First-principles data

| crystal | symmetry | case | measured | method | remark | result |
|---|---|---|---|---|---|---|
| Ac4N2S3 | C2/m | - | - | AM05 | - | orientationally averaged effective hole mass (harmonic average) 1.237 m_e |
| Al2Se2Te | I41md | at 8 GPa | - | DD-r²SCANH | - | calculated band-gap energy 3.14 eV |
| BaCaMo4O8 | Amm2 | +1.2% uniaxial strain along [001] | - | r2SCAN meta-GGA | - | lowest optical-branch frequency at the BZ center (negative for an imaginary mode) 84.98 cm⁻¹ |
| LiBa2TiO6 | Fm-3m | on the lattice of LiBa2RuO6 | - | r2SCAN meta-GGA | doubtful: two programs disagree under PBEsol | density of states within about 0.2 eV of the Fermi energy 0.652 states/eV per atom; max. atomic spin moment ms 0.515 μ_B |
| AgCuAl6 | Cmmm | - | - | PET-OMAD-S (machine-learned potential) | - | volume per atom 15.4 Å3/atom |
| Cd6S5Se | P31m | - | - | Stillinger-Weber (force field) | - | incompressibility 60 GPa |
| Hf2Ti2CN | Pm | - | - | DFT (PBEsol) | - | density of states within about 0.2 eV of the Fermi energy 0.555 states/eV per atom; Hill shear modulus 114.3 GPa; modulus of elasticity (Hill average) 287.5 GPa; direction-averaged Drude plasma frequency 3.775 eV; ρ0λ averaged over transport directions 13.43 10⁻¹⁶ Ω m²; VRH Poisson's ratio 0.258 |
| Cs2BaCa2Se4 | C2/m | - | - | DFT (PBEsol) | - | average electron effective mass 0.29 m_e |
| NbIr2Pt | P4/mmm | - | - | HSE06 hybrid DFT | - | calculated band-gap energy 0.00 eV |
| Sr2AgAuO4 | C2/m | - | - | TM | - | enthalpy of formation -1.55 eV per atom |
| BeHgGeTe4 | I-4 | - | - | HISS | - | lowest optical-branch frequency at the BZ center (negative for an imaginary mode) 48.88 cm⁻¹ |
| AlCu | P6/mmm | -2.4% uniaxial strain along [1-100] | unstrained AlCu (C2/m): volume = 14.03 Å³/atom (diffraction) | SevenNet-0 (machine-learned potential) | - | volume per atom 15.4 Å3/atom |
| CaPd3Au2 | P6/mmm | - | - | SCAN | doubtful: it includes the strain energy of another functional's geometry | enthalpy of formation -0.52 eV per atom |
| Ni2GaZn | P63/mmc | - | - | vdW-DF2 | - | enthalpy of formation -0.18 eV per atom |
| BaNbRhAs2 | I-4m2 | - | - | DFT (PBEsol) | - | (ρλ)_ab 29.29 10⁻¹⁶ Ω m²; ρ0λ along c 49.59 10⁻¹⁶ Ω m²; VRH Poisson's ratio 0.367; aggregate compressional wave velocity VP 3.825 km s⁻¹; polycrystalline shear wave velocity 1.751 km s⁻¹; θD from elastic constants 209.9 K |
| GaAlBAs3 | P3m1 | - | - | PET-OMat-S (machine-learned potential) | without LO-TO splitting | highest-frequency Γ mode without LO–TO splitting 610 cm⁻¹ |